[DFT (PBE)] Ga2SbAs (Pmm2): longest center-to-vertex distance in the Ga coordination polyhedron = 2.692 Å
[rSCAN] SrCl2 (strontium chloride) (Pnnm) (remark: doubtful: it includes the strain energy of another functional's geometry): ΔHf = -2.8 eV per atom; vs observed: SrCl2 (cubic, Fm-3m): formation enthalpy = -828.9 kJ/mol (298 K)
[PET-OMAD-S (machine-learned potential)] BaSrHf2O6 (Fm-3m), +1.5% biaxial strain in the (001) plane: volume = 14 Å^3/atom
[DFT (PBEsol)] Mg3FeF8 (Cmmm): volume = 11 Å^3/atom
[DFT (PBEsol)] Cs4SeS4 (P-43m), (111)-plane biaxial strain: +3%: computed smallest valence-to-conduction band gap at the same k-point = 1.563 eV
[HSE06@PBE] Na2LiF3 (P-3m1), (0001)-plane biaxial strain: -2%: computed band gap Eg = 8.9 eV
[PET-OMat-S (machine-learned potential)] In4As3Sb (Amm2), (001)-plane biaxial strain: -4.5%: strain energy = 26.26 meV/atom, ⟨σ∥⟩ (tension positive) = -3.090 GPa
[DFT (PBEsol)] RuRhAl2 (P4/mmm): density of states within about 0.2 eV of the Fermi energy = 0.409 states/eV per atom, Fermi velocity averaged over the Fermi surface = 5.679 10⁵ m/s
[DFT-LDA] wurtzite indium(III) antimonide, (0001)-plane biaxial strain: +1%: volume = 34 Å^3/atom; vs observed: unstrained InSb (F-43m): volume = 34.12 Å³/atom (diffraction)
[RPBE] FePt2Ni4 (R-3m), (0001)-plane biaxial strain: -2.4%: total magnetic moment per atom = 0.8 μ_B/atom
[PBE+U] Rb6FeO4 (P63mc): a = 9.888 Å, lattice constant c = 6.760 Å
[PET-OMat-S (machine-learned potential)] Ga3In2PAs4 (R3m) (remark: without LO-TO splitting): highest-frequency Γ mode without LO–TO splitting = 313 cm^-1
[DFT (PBEsol)] CsCl-type CuZr: volume = 17 Å^3/atom
[PET-OMat-S (machine-learned potential)] Ga5AlAs3Sb3 (R3): volume = 27 Å^3/atom
[DFT-LDA] LiPbGe (P63/mmc) (remark: without LO-TO splitting): highest-frequency Γ mode without LO–TO splitting = 300 cm^-1
[DFT (PBE)] A-type Y2O3 (P-3m1): computed band gap Eg = 4.2 eV; vs observed: Y2O3 (cubic, Ia-3): band gap = 5.6 eV
[PBE+U] CsRbMnF6 (F-43m): volume = 19 Å^3/atom
[GFN1-xTB (tight binding)] SiSn (P3m1), (0001)-plane biaxial strain: +1.5%: volume = 28 Å^3/atom
[optB88-vdW] 2H-tungsten diselenide, (0001)-plane biaxial strain: -3.6% (remark: without LO-TO splitting): highest-frequency Γ mode without LO–TO splitting = 305 cm^-1; vs observed: unstrained WSe2 (P63/mmc): highest zone-centre phonon = 310 cm⁻¹ (resonant Raman scattering)
[DFT (PBEsol)] InGa6AlN8 (Pm), (010)-plane biaxial strain: +0.5%: longest center-to-vertex distance in the In coordination polyhedron = 2.141 Å, εzz (z normal to the (010) plane) = -0.327 %
[GFN1-xTB (tight binding)] Ga5P4As (R3m): bulk modulus B0 = 66 GPa
[HSE06@PBE] Li2ZnGeO4 (lithium zinc germanate) (C2/m): computed band gap Eg = 4.5 eV
[DFT (PBE)] FePt3Ni2 (Pmmm), (001)-plane biaxial strain: +1.5%: longest center-to-vertex distance in the Ni coordination polyhedron = 2.758 Å, εzz (z normal to the (001) plane) = -1.067 %
[DFT (PBEsol)] CdTiCo6C2 (P4/mmm): GH = 110.5 GPa, Young's modulus (Voigt–Reuss–Hill average) = 289.0 GPa, second-order elastic constant C11 = 453.5 GPa, second-order elastic constant C12 = 150.1 GPa, second-order elastic constant C13 = 156.9 GPa, second-order elastic constant C33 = 426.4 GPa
[EAM (force field)] PdNi (P-3m1): lowest ω_opt(Γ) (< 0 if imaginary) = 65.44 cm^-1
[PET-MAD-S 1.6 (machine-learned potential)] HfZrVN3 (P3m1): volume = 11 Å^3/atom
[DFT-LDA] Li5AgCl6 (C2/m), (010)-plane biaxial strain: -2%: strain energy = 3.626 meV/atom, ⟨σ∥⟩ (tension positive) = -1.691 GPa
[DFT-LDA] MoTe2, sheet (remark: without LO-TO splitting): highest-frequency Γ mode without LO–TO splitting = 299 cm^-1
[DFT (PBE)] CeOS (F-43m): orientationally averaged effective hole mass (harmonic average) = 1.195 m_e
[r2SCAN meta-GGA] Hf2ZrGeO8 (Cmmm): electron band mass = 0.74 m_e
[RPBE] Zn5Se2Te3 (I-4m2): volume = 29 Å^3/atom
[DFT-LDA] TiAs (titanium arsenide) (F-43m): density of states within about 0.2 eV of the Fermi energy = 1.138 states/eV per atom, Fermi velocity averaged over the Fermi surface = 2.528 10⁵ m/s